DFT-PBEsol run on Mn2AlB2 (space group P4/mbm) finished: lattice constant a = 5.554 Å, lattice constant c = 2.796 Å
DFT-PBEsol run on MgTi2Mo, film, in (110) orientation,, about 9 Å thick (on the ordered crystal's own axes), with Cd for the outermost Mg finished: work function = 4.43 eV
DFT-PBEsol run on MgPt6Bi (space group P4/mmm), neutral Pt vacancy (next to 4 Mg and 8 Pt), 32-atom cell finished: density of states within about 0.4 eV of the Fermi level = 0.519 states/eV per atom
DFT-r2SCAN run on CuGeAsSe (space group R3m), neutral Se self-interstitial (Se_{i}), 28-atom cell, from the pure elements finished: formation energy = 2.26 eV
HSE03 run on PrRuGe (space group P4/nmm) finished: density of states within about 0.2 eV of the Fermi level = 0.640 states/eV per atom, spin polarisation near the Fermi level = -12.61 %, largest spin moment on one atom = 2.070 μB [experiment: ordered moment = 2.39 μB (for Pr, by neutron diffraction)]
rVV10 run on TaW3Se7Te (space group P3m1), neutral Se vacancy (site 6 of 7), 48-atom cell finished: density of states within about 0.4 eV of the Fermi level = 0.307 states/eV per atom
r²SCAN+rVV10 run on Sn2S2SeTe (space group Pm), freestanding sheet, 1 layer (remark: doubtful: it includes the strain energy of another functional's geometry) finished: formation energy = -0.31 eV/atom
DFT-r2SCAN run on PtPdNi2 (space group R-3m) finished: elastic constant C12 = 145.7 GPa, elastic constant C13 = 123.0 GPa, elastic constant C33 = 341.3 GPa, elastic constant C44 = 84.39 GPa, largest spin moment on one atom = 1.016 μB, Poisson's ratio (Hill average) = 0.304